- NpUO6 (Fmmm): r2SCAN (remark: the magnetic order is undecided) max. atomic moment 0.92 μB, volume magnetization μ0M 0.08 T, E(lowest non-FM order) − E(FM) 0.0 meV per magnetic atom
- CuCoLa (P-6m2): PBE max. atomic moment 0.88 μB, volume magnetization μ0M 0.00 T, abs(P(EF)) 0.0 %, E(lowest non-FM order) − E(FM) -1 meV per magnetic atom
- SnIrGd (P-62m): r2SCAN max. atomic moment 7.10 μB, volume magnetization μ0M 1.32 T, abs(P(EF)) 1 %, E(lowest non-FM order) − E(FM) 4 meV per magnetic atom
- ZrTi2Si (I-4): r2SCAN max. atomic moment 0.54 μB, volume magnetization μ0M 0.00 T, abs(P(EF)) 0.0 %, E(lowest non-FM order) − E(FM) -11 meV per magnetic atom
- Be2Cu5Mn (I4/mmm): r2SCAN (remark: the magnetic order is undecided) max. atomic moment 3.94 μB, volume magnetization μ0M 0.56 T, abs(P(EF)) 1 %, E(lowest non-FM order) − E(FM) 3.2 meV per magnetic atom
- PdPuSi3 (I4mm): r2SCAN max. atomic moment 5.02 μB, abs(P(EF)) 70 %
- MnP-type ruthenium arsenide: r2SCAN max. atomic moment 0.32 μB, volume magnetization μ0M 0.00 T, abs(P(EF)) 0.0 %, E(lowest non-FM order) − E(FM) -13 meV per magnetic atom
- Ce2BCN (Cmcm): r2SCAN+rVV10 max. atomic moment 0.28 μB, volume magnetization μ0M 0.06 T, abs(P(EF)) 52 %, E(lowest non-FM order) − E(FM) -1 meV per magnetic atom
- Co2LaAs2 (I4/mmm): r2SCAN max. atomic moment 1.03 μB, volume magnetization μ0M 0.27 T, abs(P(EF)) 4 %, E(lowest non-FM order) − E(FM) 5 meV per magnetic atom; vs expt.: saturation moment per atom = 0.2 μB (single crystal, 2 K, magnetization against field)
- Pd2IrSc3Gd3 (P-62m): r2SCAN max. atomic moment 7.23 μB, volume magnetization μ0M 1.36 T, abs(P(EF)) 17 %, E(lowest non-FM order) − E(FM) 51 meV per magnetic atom
- Ag2SbTeO7 (Imma): r2SCAN max. atomic moment 0.52 μB, volume magnetization μ0M 0.10 T, abs(P(EF)) 75 %, E(lowest non-FM order) − E(FM) 28 meV per magnetic atom
- FeCoAs (P-62m): r2SCAN max. atomic moment 2.81 μB, volume magnetization μ0M 0.00 T, abs(P(EF)) 0.0 %, E(lowest non-FM order) − E(FM) -7 meV per magnetic atom
- Y2CoGe2 (C2/m): r2SCAN max. atomic moment 1.21 μB, volume magnetization μ0M 0.06 T, abs(P(EF)) 59 %, E(lowest non-FM order) − E(FM) 5 meV per magnetic atom
- Eu2O2I (I4/mmm): r2SCAN (remark: the magnetic order is undecided) max. atomic moment 6.31 μB, volume magnetization μ0M 1.33 T, abs(P(EF)) 100 %, E(lowest non-FM order) − E(FM) 1 meV per magnetic atom
- USiAs (P21/m): r2SCAN max. atomic moment 1.85 μB, volume magnetization μ0M 0.00 T, abs(P(EF)) 0.0 %, E(lowest non-FM order) − E(FM) -35 meV per magnetic atom
- Gd3Sc3Pd2Ag (P-62m): PBE max. atomic moment 7.04 μB, volume magnetization μ0M 1.22 T, abs(P(EF)) 27 %, E(lowest non-FM order) − E(FM) 2 meV per magnetic atom